Simulation summary

crystal & symmetry & system & method & remark & result & lab value \\
\hline
Mg4SnGeSi2N8 & P1 & - & r²SCAN & - & density ρ 4.072 g/cc; ⟨d$_{NN}$⟩ 1.864 Å; cell length a 5.118 Å; lattice parameter b 5.499 Å; c 6.619 Å; mean bond length at the Ge site for 4-fold coordination 1.868 Å & - \\
Cl$_{4}$Zr & P-1 & point defect Br$_{Cl}$ (1-fold site), 1 in every 24 substituted & LDA & - & ΔE$_{sub}$ 0.36 eV & - \\
δ-MoN & P6$_{3}$mc & point defect V$_{Mo}^{0}$ (site 2 of 2), 32 atoms/cell & LDA & - & N(E) within ~0.4 eV of E$_{F}$ 0.425 states/eV per atom & - \\
L21 Cu$_{2}$InLa & - & - & r²SCAN & - & N(E) within ~0.2 eV of E$_{F}$ 0.366 states/eV per atom; average Fermi velocity 5.865 10⁵ m/s & - \\
alpha-MoB2 & P6/mmm & (10-11) surface, 6.1 Å film & r²SCAN & - & N(E) within ~0.2 eV of E$_{F}$ 0.364 states/eV per atom & - \\
HfWC & P3m1 & - & SevenNet-0 (machine-learned potential) & - & B$_{0}$ 249 GPa & - \\
NaS$_{2}$Y(11-20) surface & R-3m & 8.0 Å thick film & PBE0@PBE & - & electron affinity 1.77 eV & - \\
NaCl-type LuS(110) surface & - & 9.4 Å thick film & WC & - & surface formation energy 1.35 J m⁻² & - \\
MgZn2HgTe4 & I-42m & - & SevenNet-l3i5 (machine-learned potential) & - & Voigt–Reuss–Hill shear modulus 15.63 GPa; Hill-averaged Young's modulus 41.33 GPa; C$_{11}$ 50.30 GPa; C$_{12}$ 32.65 GPa; C$_{13}$ 32.82 GPa; C$_{33}$ 51.74 GPa & - \\
Lu$_{4}$S$_{3}$Se & Pm-3m & - & GGA-PBE & - & B$_{0}$ 97 GPa & - \\
MgZnSi2O6 & R3 & Ga substituting for Si (site 2 of 2), 25% Ga & GGA-PBE & - & cell length a 4.873 Å; c 13.86 Å; doped-site bond distance d$_{avg}$, averaged over the 6 nearest neighbours 1.981 Å; ΔV/V (per-atom volumes) 3.273 % & - \\
O$_{4}$TaY(010) surface & P2$_{1}$/c & 4.9 Å thick film & GGA-PBEsol & - & ⟨d$_{NN}$⟩ 1.929 Å; height difference between the highest and lowest nuclei in the film 4.745 Å; shortest interatomic distance 1.829 Å & - \\
SiC & P3m1 & N substituting for C (site 4 of 5), 5% N & r²SCAN & - & cell length a 3.073 Å; c 12.56 Å; doped-site bond distance d$_{avg}$, averaged over the 4 nearest neighbours 1.918 Å; ΔV/V (per-atom volumes) -0.527 % & - \\
CdSSeZn(11-20) surface & P3m1 & 4.1 Å thick film & PBE0@PBE & - & calculated min. direct gap 4.173 eV & Cd0.5Zn0.5S0.5Se0.5 (wurtzite, P63mc): band gap = 2.43 eV (film, 300 K, optical transmission) \\
epsilon-FeSi & P213 & Mn substituting for Fe, 6.25% Mn & r²SCAN & doubtful: the cells may be in different spin or electronic states, so their differences needn't come from the stated change & cell length a 4.446 Å; doped-site bond distance d$_{avg}$, averaged over the 13 nearest neighbours 2.562 Å; ΔV/V (per-atom volumes) 2.827 % & - \\
Ge$_{3}$Si$_{3}$Sn$_{2}$ & P1 & - & HSE06@PBE & - & calculated max. energy gap near E$_{F}$ 0.703 eV; calculated electronic gap between occupied and empty levels 0.703 eV & - \\
HfZrSi2 & P21/m & (010) surface, 3.8 Å film & GGA-PBE & - & ⟨d$_{NN}$⟩ 2.577 Å; height difference between the highest and lowest nuclei in the film 2.136 Å; shortest interatomic distance 2.433 Å & - \\
PtSTe & - & two-dimensional crystal & HSE06@PBE & doubtful & electron affinity 5.16 eV & - \\
Al3In2BN6 & P1 & - & GGA-PBEsol & - & m$_{e}$* 0.29 m₀ & - \\
alpha-Cl$_{3}$Mo & C2/m & two-dimensional crystal, 1 ML & HSE06@PBE & - & total magnetic moment per atom 0.25 μB per atom & - \\
Si$_{2}$Sn & C2/m & - & GGA-PBE & - & volume 25.0 A^3/atom & - \\
CrO$_{2}$ & - & thin (001)-oriented layer, roughly 7 Å in thickness, outermost O sites occupied by S & GGA-PBE & - & N(E) within ~0.2 eV of E$_{F}$ 0.334 states/eV per atom; DOS spin polarization near E$_{F}$ 98.30 %; maximum local spin moment 2.960 μ_B & - \\
Nb2WMo2 & C2/m & (110) surface, 12.7 Å film & GGA-PBEsol & - & surface formation energy 3.20 J m⁻² & - \\
B$_{2}$CLuNi$_{2}$ & I4/mmm & point defect V$_{C}^{0}$, 30-atom cell, μ$_{i}$ = μ$_{i}$(pure element) & LDA & - & ΔE$_{f}$ 0.91 eV & - \\
HfN$_{2}$Zr & P-3m1 & point defect Zr$_{Hf}^{0}$, 32 atoms/cell & GGA-PBEsol & - & N(E) within ~0.4 eV of E$_{F}$ 0.256 states/eV per atom & - \\
KMo$_{3}$Se$_{3}$ & P6$_{3}$/m & point defect P$_{Se}$, 1 in every 12 substituted & optB86b-vdW & - & calculated electronic gap between occupied and empty levels 0.000 eV & - \\
C$_{3}$Ge$_{2}$Si$_{5}$ & I-4m2 & point defect N$_{C}$ (site 1 of 2), doped with 16.7% nitrogen & GFN1-xTB (tight binding) & - & N(E) within ~0.4 eV of E$_{F}$ 0.102 states/eV per atom & - \\
C40 Si$_{2}$Ta(0001) surface & - & 11.0 Å thick film & r²SCAN & - & workfunction 4.20 eV & Si2Ta (P6222): work function = 4.71 eV (298 K) \\
AgAl$_{2}$Cu & P-6m2 & - & EAM (force field) & doubtful: it relaxed to a cell whose proportions differ from the given one's by over 8% & Voigt–Reuss–Hill shear modulus 29.18 GPa; Hill-averaged Young's modulus 80.00 GPa; C$_{11}$ 168.1 GPa; C$_{12}$ 99.47 GPa; C$_{13}$ 71.21 GPa; C$_{33}$ 128.3 GPa & - \\
SSeW & P-3m1 & two-dimensional crystal, 1 ML & HSE06@PBE & doubtful & electron affinity 2.90 eV & - \\
MgN$_{2}$Ru(11-20) surface & R3m & 6.5 Å thick film & GGA-PBEsol & doubtful: it includes the strain energy of another functional's geometry & surface formation energy 0.84 J m⁻² & - \\
NbP$_{2}$Ta(100) surface & Imm2 & 6.6 Å thick film & GGA-PBE & - & surface formation energy 2.39 J m⁻² & - \\